Calculations on PoZr (P6<sub>3</sub>/mmc, #194) (+1.5% uniaxial strain along [1-100]) with DFT (r2SCAN) yield a mean transverse strain of -0.453 %.
With DFT (r2SCAN), we obtain for ordered GeTe<sub>0.5</sub>S<sub>1.5</sub> (C2, #5) (remark: doubtful) a hole mass (harmonic mean over directions) of 1.415 m_e.
Calculations on Al<sub>2</sub>TaZn (P4/mmm, #123) with DFT (LDA) (remark: doubtful: it includes the strain energy of another functional's geometry) yield an energy relative to the I4/mmm structure of 15.52 meV/atom.
Calculations on zinc ferrite (I4<sub>1</sub>/amd, #141) with DFT (r2SCAN) yield a largest spin moment on one atom of 4.065 μB and a median energy of the optical transitions of 4.547 eV. In the lab, ZnFe2O4 (spinel, Fd-3m) shows an ordered moment of 4 μB (for Fe, extrapolated to 0 K).
Calculations on AsBaHfO<sub>8</sub>P (Cm, #8) (+1.6% biaxial strain in the (100) plane) with HSE06+BSE yield a binding energy of the lowest direct exciton of 1.570 eV, an energy of the lowest bright exciton of 4.854 eV and a refractive index at 589 nm with excitons of 1.802.
Calculations on SC16 gallium arsenide (+2.4% biaxial strain in the (001) plane) with DFT-PBEsol yield an energy relative to the unstrained cell of 9.575 meV/atom and a mean in-plane stress, positive in tension of 2.847 GPa.
Calculations on AuCeGe (P6<sub>3</sub>mc, #186) (-2.4% biaxial strain in the (11-20) plane) with DFT-PBEsol yield a volume of 21.2 Å³/atom. As measured, unstrained AuCeGe (P63mc) has a volume of 22.79 Å³/atom (diffraction).
With vdW-DF, we obtain for La<sub>2</sub>NP (P4/nmm, #129) (at 2 GPa) a calculated band gap of 0.00 eV.
With WC, we obtain for AlCoGe (Pnma, #62) (remark: doubtful: it includes the strain energy of another functional's geometry) a formation energy of -0.36 eV/atom.
With DFT-PBEsol, we obtain for Au<sub>2</sub>Cu<sub>4</sub>Pt (Cmmm, #65) a volume of 13.9 Å³/atom.
Calculations on strontium metaborate (Cccm, #66) (on the lattice of CaB2O4) with SCAN yield an onset of strong absorption (10 per μm) of 9.420 eV, a reflectance at 589 nm of 6.927 %, a refractive index at 589 nm of 1.714, an extinction coefficient at 589 nm of 0.000, a refractive index at 193 nm of 1.902 and an extinction coefficient at 193 nm of 0.034. As measured, unstrained SrB2O4 (Pbcn) has a refractive index of 1.66 (powder, at 589 nm, greatest principal value, grain immersion).
With DD-PBE0, we obtain for BaGe<sub>3</sub>O<sub>4</sub> (P-62c, #190) (on the lattice of BaSn3O4) a calculated smallest direct gap of 3.755 eV.
Calculations on Hf<sub>2</sub>Mn<sub>2</sub>Zn (Immm, #71) with vdW-DF-cx yield a volume of 15.6 Å³/atom.
Calculations on Co<sub>8</sub>Fe<sub>4</sub>Si<sub>3</sub>Sn (Pm-3m, #221) with DFT (r2SCAN) yield a volume of 11.6 Å³/atom.
With DFT (LDA), we obtain for Ge<sub>3</sub>Hf<sub>2</sub>Pd<sub>2</sub>Si (Amm2, #38) a density of states within about 0.2 eV of the Fermi level of 0.288 states/eV per atom.
Calculations on Ba<sub>2</sub>S<sub>5</sub>Sc<sub>2</sub> (Ima2, #46) with PET-OMAD-S (machine-learned potential) yield a bulk modulus of 52 GPa.
With DFT (r2SCAN), we obtain for SSbSc<sub>2</sub> (R-3m, #166) a bulk modulus of 83 GPa.
With rev-vdW-DF2, we obtain for NbMoTe4 (Amm2) a volume of 26.0 Å³/atom.
With DFT (LDA), we obtain for Cu<sub>4</sub>SSeSi<sub>2</sub>Te<sub>4</sub> (Cm, #8) (remark: doubtful: it includes the strain energy of another functional's geometry) a formation energy of -0.12 eV/atom.
With DFT-PBEsol, we obtain for niobium monosulfide (P-6m2, #187) a density of states within about 0.2 eV of the Fermi level of 0.596 states/eV per atom and a mean Fermi velocity of 5.856 10⁵ m/s.
Calculations on Br<sub>5</sub>Cs<sub>2</sub>HfI (I4mm, #107) with DFT (r2SCAN) yield a hole mass (harmonic mean over directions) of 0.974 m_e.
Calculations on C<sub>2</sub>N<sub>3</sub>Ti<sub>5</sub> (Immm, #71) with v2-sregTM yield a density of states within about 0.2 eV of the Fermi level of 0.355 states/eV per atom.
With DFT (r2SCAN), we obtain for ordered Sn<sub>1.5</sub>Si<sub>1.5</sub>C (P3m1, #156) a density of states within about 0.2 eV of the Fermi level of 0.309 states/eV per atom.
Calculations on Fe6IrPdAl8 (I4/mmm) with DFT-PBEsol yield a density of 7.314 g/cm³, a mean distance to the nearest neighbour of 2.483 Å, a lattice constant a of 5.792 Å, a lattice constant c of 11.50 Å and a mean distance from the Pd site to its 14 nearest neighbours of 2.695 Å.
With PET-OMat-S (machine-learned potential), we obtain for CsSbTe<sub>2</sub> (R3m, #160) a lowest optical phonon at the zone centre (negative if imaginary) of 41.94 cm⁻¹.
With DFT-PBEsol, we obtain for lithium nitride (P6/mmm, #191) (remark: doubtful) a mean electronic relative permittivity of 5.942 and a long-wavelength refractive index (mean over directions) of 2.438. Experimentally, Li3N (P6/mmm) has a refractive index of 2.12 (at 589 nm).
Calculations on perovskite iron(II) titanate with PBEsol+U (remark: not the ground state) yield a magnetic moment of 0.80 μB/atom.
With DFT-PBEsol, we obtain for L10 FeNi (at 8 GPa) a magnetic moment of 1.52 μB/atom. Measurements on Fe0.5Ni0.5 (alloy, Fm-3m) at ambient pressure find a saturation moment per atom of 1.56 μB (single crystal, 300 K, disordered, volume magnetization).
Calculations on C<sub>2</sub>NbZr<sub>2</sub> (Immm, #71) with PBEsol+DMFT yield a largest lasting moment of a d shell in the paramagnet of 0.113 μB, a largest instantaneous moment of a d shell of 1.685 μB and a mass enhancement of the quasiparticles of 1.048.
Calculations on OSn<sub>2</sub> (P4<sub>2</sub>/mnm, #136) with r²SCAN+SOC yield a density of states within about 0.2 eV of the Fermi level of 0.412 states/eV per atom.
With N12-SX, we obtain for Ga<sub>2</sub>Ge<sub>2</sub>S<sub>5</sub> (P-3m1, #164) (-1.2% biaxial strain in the (0001) plane) a density of states within about 0.2 eV of the Fermi level of 0.076 states/eV per atom.
Calculations on gallium tantalate (Imm2, #44) with DFT-PBEsol yield a static dielectric constant of 40.5.